DFT results

r2SCAN meta-GGA gives Ag2PbGeO4 (space group P-6m2) an average electron effective mass of 0.54 m₀. r2SCAN meta-GGA predicts that TiMo2Si2C5 (space group P3m1) has a density of 4.987 g/cm3, a mean nearest-neighbour distance of 1.947 angstrom, a unit-cell parameter a of 3.165 angstrom, a c of 13.67 angstrom and a mean distance d_avg of the 4 nearest atoms from the Ti site of 2.020 angstrom. r2SCAN meta-GGA predicts that VCo3 (space group I4/mmm) (remark: doubtful) has a D(E) averaged from about 0.2 eV below to about 0.2 eV above EF of 0.908 states/eV per atom, an average vF of 3.040 10⁵ m/s, a spin polarization near the Fermi level of -59.15 % and a largest on-site spin moment of 1.627 μ_B. HSEsol gives AuCuZn2 (space group Pmmn) ((001)-plane biaxial strain: -2.4%) a volume of 13.7 Å^3/atom. In experiments on unstrained AuCuZn2 (Fm-3m), the volume is 14.38 Å³/atom (diffraction). MS-PBEl gives ZrTaTi2V2Ru2 (space group P-4m2) a net magnetization of 0.00 μ_B/atom. r2SCAN meta-GGA predicts that Sn4Si3 (space group R3m) (+2% biaxial strain in the (0001) plane) has an out-of-plane strain ε⊥ for the (0001) orientation of -0.894 %. r2SCAN meta-GGA gives Y2MnZn4Ga3 (space group P-4m2) a net magnetization of 0.40 μ_B/atom. LAK gives wurtzite cadmium(II) selenide ([0001]–[11-20] shear strain: +4.5%) a calculated smallest valence-to-conduction band gap at the same k-point of 1.207 eV. Measurements on unstrained CdSe (P63mc) find a band gap of 1.8 eV (0 K). mBEEF gives Cd3Mg2Se5 (space group Imm2) (remark: doubtful: it includes the strain energy of another functional's geometry) a formation energy of -0.98 eV/atom. PET-MAD-S 1.6 (machine-learned potential) gives In3Ga2AsSb4 (space group Imm2) a volume of 31.1 Å^3/atom. rSCAN predicts that Au3In2 (space group Fddd) (remark: doubtful: it includes the strain energy of another functional's geometry) has a formation energy of -0.13 eV/atom. TM predicts that BaSnBi2 (space group Cmcm) has a calculated bandgap energy of 0.00 eV.